Computed values

In the lab, unstrained HgTe (F-43m) shows a band gap of 0 eV (a semimetal, at an unstated temperature). rSCAN gives mercuric telluride (HgTe) (F-43m) (+2% axial strain in the [111] direction) a calculated band gap of 0.0 eV.
PET-OMat-S (machine-learned potential) predicts that Ga2Al2AsBi3 (P3m1) (in the unit cell of Ga2Al2AsSb3) (remark: without LO-TO splitting) has a highest-frequency Γ mode without LO–TO splitting of 321 cm-1.
DFT (r2SCAN) gives Sn3CuBa (I4mm) a heat of formation of -0.4 eV per atom.
DFT-PBEsol gives ordered Al0.25In0.75 (P63/mmc) (remark: doubtful: the cell and its end members may not have kept one structure) a mixing energy relative to Al and In in the P63/mmc structure of 102.7 meV per atom.
rMS-RPBEl predicts that Ga4Mn (Im-3m) (under 2 GPa) has a mean atomic volume of 17 Å^3/atom.
DFT (r2SCAN) gives SnIn7Au2 (P1) a mean separation ⟨d⟩ between indium and its 4 closest neighbors of 2.990 Å.
DD-r²SCANH predicts that phosphorus mononitride (PN) (C2/m) has a calculated band gap of 3.0 eV.
DFT-PBEsol gives Ta5NbC6 (P-3m1) a C33 of 580.8 GPa, a C44 of 279.2 GPa, a ν_VRH of 0.224, a polycrystalline P-wave velocity of 6.924 km/s, a polycrystalline transverse sound velocity of 4.131 km/s and a Debye temperature ΘD from the average sound velocity of 612.9 K.